Crystal  Symmetry  Case  Functional  Result  experiment
CsCl-type GdCu  -  -  DFT-PBE  mean atomic volume 22 A^3/atom  volume 21.47 Å³/atom (diffraction)
CuTiCl6  P21, no. 4  -  r2SCAN+U  net magnetization 0.0 μB per atom  -
NiO2  Pnnm  -  DFT-PBE  E_f -0.6 eV/atom  -
dilithium peroxide  P42/mnm, no. 136  -  DFT-r2SCAN  E_f -1.5 eV/atom  Li2O2 (P63/mmc): formation enthalpy -151.2 kcal/mol (298 K)
BaZnSn  P63/mmc, no. 194  -  r2SCAN+rVV10  ρ_calc 5.72 g cm⁻³; energy relative to the most stable decomposition products -14 meV/atom; E_coh per atom 3.10 eV/atom; Fermi-level density of states 0.16 per eV per atom  -
wurtzite indium mononitride  -  -  DFT-r2SCAN  theoretical band gap 0.1 eV  band gap 0.69 eV
V2O3  Pbcn  -  r2SCAN+U  ρ_calc 5.06 g cm⁻³  V2O3 (R-3c): density 4.87 g/cm³ (293 K)
NiAs-type magnesium polonide  P63/mmc, no. 194  -  DFT-r2SCAN  net magnetization 0.0 μB per atom  -
AcPd2As2  I4/mmm  -  DFT-r2SCAN  net magnetization 0.0 μB per atom  -
CaLa2Cu2O6  I4/mmm, no. 139  -  DFT-r2SCAN  ρ_calc 6.40 g cm⁻³; energy relative to the most stable decomposition products 8 meV/atom; E_coh per atom 5.71 eV/atom  -
CaPbCdCl6  P-6, no. 174  -  DD-RSH-CAM with spin-orbit coupling  theoretical band gap 4.7 eV  -
AgTaS3  Cmcm  -  rev-vdW-DF2  ρ_calc 6.92 g cm⁻³; energy relative to the most stable decomposition products -24 meV/atom; Fermi-level density of states 0.03 per eV per atom  AgTaS3 (phase not stated): density 6.82 g/cm³ (orthorhombic, layered)
Ti3Fe3Si2B  P-62m, no. 189  -  DFT-r2SCAN  K0 167 GPa  -
KTlAlF5  Amm2, no. 38  -  DFT-r2SCAN  mean atomic volume 17 A^3/atom  -
MnFeO3  Cc, no. 9  -  r2SCAN+U  ρ_calc 5.17 g cm⁻³; energy relative to the most stable decomposition products 33 meV/atom  MnFeO3 (bixbyite, Ia-3): density 5.032 g/cm³ (X-ray)
Ba2AuO2I  R-3m, no. 166  -  DFT-HSE06  theoretical direct band gap 3.46 eV; ρ_calc 6.06 g cm⁻³  -
GdTiGe  I4/mmm, no. 139  -  DFT-PBE  ρ_calc 7.12 g cm⁻³; energy relative to the most stable decomposition products 8 meV/atom; E_coh per atom 4.92 eV/atom; Fermi-level density of states 0.60 per eV per atom  -
PbZrO4  P-421m, no. 113  -  DFT-r2SCAN  E_f -2.3 eV/atom  -
K3Mn2AuO4  P4/mmm, no. 123  -  DFT-r2SCAN  E_f -1.5 eV/atom  -
CsAgF6  R-3, no. 148  -  DFT-r2SCAN  mean atomic volume 18 A^3/atom  -
Sr4PS2Cl  Cmmm, no. 65  -  DFT-r2SCAN  net magnetization 0.0 μB per atom  -
CoSbOF3  C2/m  -  r2SCAN+U  maximum local magnetic moment 2.62 μ_B; saturation magnetic polarisation Js 0.00 T; energy of the lowest non-ferromagnetic order relative to the ferromagnetic state -11 meV per magnetic atom  -
sodium metathioantimonite  Pc, no. 7  gap: HSE06, wavelength: 589, thickness: 500  r2SCAN with independent particles and HSE06's gap  ε∞ (IPA) 8.33  -
Ba5PdTlPb  Fmmm  -  DFT-r2SCAN  ρ_calc 6.04 g cm⁻³; E_coh per atom 2.95 eV/atom  -